compound  symmetry  case  theory  mean atomic volume [Å³ per atom]  lab value
Ba4Bi2O  I4mm  -  r2SCAN meta-GGA  38  -
body-centered cubic Mo  -  -0.8% biaxial strain parallel to (111)  OFR2  15  unstrained Mo (Im-3m): volume = 15.59 Å³/atom (diffraction)
MoZnB4  Immm  -  r2SCAN meta-GGA  9  -
Al2InSc2N5  R3m  -  HSE06 hybrid DFT  10  -